First-principles data

V₅Ge₄ [Pnma], u: 3.1, j: 0.48, double counting: fixed, bands: pbesol, kelvin: 600 | PBEsol+DMFT at 600 K with U = 3.1 eV, J = 0.48 eV and a fixed double counting | magnetic ions' share of the states at the poorer edge of the gap by DMFT, taken as 0 if there is no gap or a wide band sets it 0.00 %
YNiSi3 [Cmmm] | r²SCAN | bulk modulus 128 GPa
Zr₄AlC₃(101̄0) surface [P6₃/mmc] | r²SCAN | surface energy 1.91 J/m²
YS₂ [P2₁/c] | HSE06 | computed least direct gap 1.99 eV
Fe2TiO4 [C2/c] | r2SCAN+U | computed band gap 0.77 eV [observed: Fe2TiO4 (Fd-3m): band gap = 2.2 eV]
CuBeGaSe₃(331̄) surface [Cc] | r2SCAN+rVV10 | surface energy 0.63 J/m²
NaNbO2 [P63/mmc] | the RPA on formation and cohesion (on r2SCAN's orbitals) | cohesive energy by the RPA 5.65 eV per atom | formation energy by the RPA -2.435 eV per atom
CuCdVO₄ [Cmcm] | r²SCAN | energy of formation -1.79 eV per atom
Ni₃IrTe₈ [C2/m] | r2SCAN+rVV10 | bulk modulus 53 GPa
KNiSbO₄ [Cm] | r2SCAN+U | computed least direct gap 2.27 eV | computed band gap with spin-orbit coupling 2.27 eV
Fe₆GeB₂ [C2/m] | r²SCAN | shear modulus 80 GPa | Young's modulus 210 GPa
CoInSn [Pnma] | r²SCAN | largest atomic moment 1.06 μB | magnetisation 0.00 T | size of the spin polarisation at Fermi level 0.00 % | lead of parallel spins over the best other order -16 meV per magnetic atom
GaSbTe [Pnma] | r2SCAN+rVV10 | density 5.65 g/cm³ | energy above competing phases 34 meV/atom | cohesive energy 3.02 eV/atom
Ge(TeO₃)₂ [P2₁/c] | AFQMC on the volume (with the RPA's size correction) | bulk modulus by AFQMC 42.1 GPa | volume by AFQMC 15.00 Å³ per atom | correction by AFQMC to the volume -2.2 % [observed: volume = 14.81 Å³/atom (293 K, diffraction)]
MgZn₃S₄ [P4̄3m] | HSEsol | computed least direct gap 3.50 eV | density 3.61 g/cm³ | energy above competing phases 26 meV/atom [observed: Zn0.75Mg0.25S (alloy, P63mc): band gap = 3.95 eV (film, 300 K, optical transmission)]
TaMn₂Pt₉ [P4/mmm] | r²SCAN | energy of formation -0.56 eV per atom
Cu₂HgGeSe₂S₂ [C2] | r2SCAN+rVV10 | density 6.10 g/cm³ | energy above competing phases 20 meV/atom | cohesive energy 3.41 eV/atom
Rh3In2Sn2 [R-3m] | r²SCAN | shear modulus 52 GPa | Young's modulus 138 GPa
orthorhombic SiP [Cmc21] | HSE06 | computed least direct gap 1.99 eV [observed: band gap = 1.71 eV]
CuScSeS [C2/m] | HSE06 | computed band gap 1.68 eV
Rb₃Mn₂F₇ [I4/mmm] | r2SCAN+U | energy of formation -3.02 eV per atom
MnCo2Ga3 [P4/mmm], (103) surface | r²SCAN | surface energy 1.35 J/m²
BaAuP [P6₃/mmc] | r²SCAN | volume 25.8 Å³ per atom
Mg₄TeSe₃ [I4̄2m] | HSE06 | computed band gap 3.30 eV
Co2N [Pnnm] | the RPA on a reaction (on r2SCAN's orbitals) | energy given off on taking up solid S by the RPA 1.19 eV per S atom
Cu2HgSiSe2S2 [C2] | r2SCAN+rVV10 (remark: the crystal is unstable) | energy given off on taking up O2 9.15 eV per molecule
LaPt₄B [P6/mmm] | r²SCAN | energy of formation -0.89 eV per atom
SrMg₂Ga₂N₄ [C2/m] | r²SCAN | shear modulus 73 GPa | Young's modulus 184 GPa
CaV5O7 [Cmcm] | HSE06 | energy of formation -2.69 eV per atom
K₂AuP [Cmcm] | AFQMC on cohesion (with the RPA's size correction) | cohesive energy by AFQMC 2.72 eV per atom | share of the cohesive energy that comes from correlation 54.5 %
Fe3Ir13 [Im-3m] | r²SCAN (remark: the magnetic order is undecided) | largest atomic moment 3.26 μB | magnetisation 0.17 T | size of the spin polarisation at Fermi level 1 % | lead of parallel spins over the best other order -81 meV per magnetic atom
BaBi2O6 [P-31m] | r²SCAN | density 6.88 g/cm³ | energy above competing phases -10 meV/atom | cohesive energy 4.12 eV/atom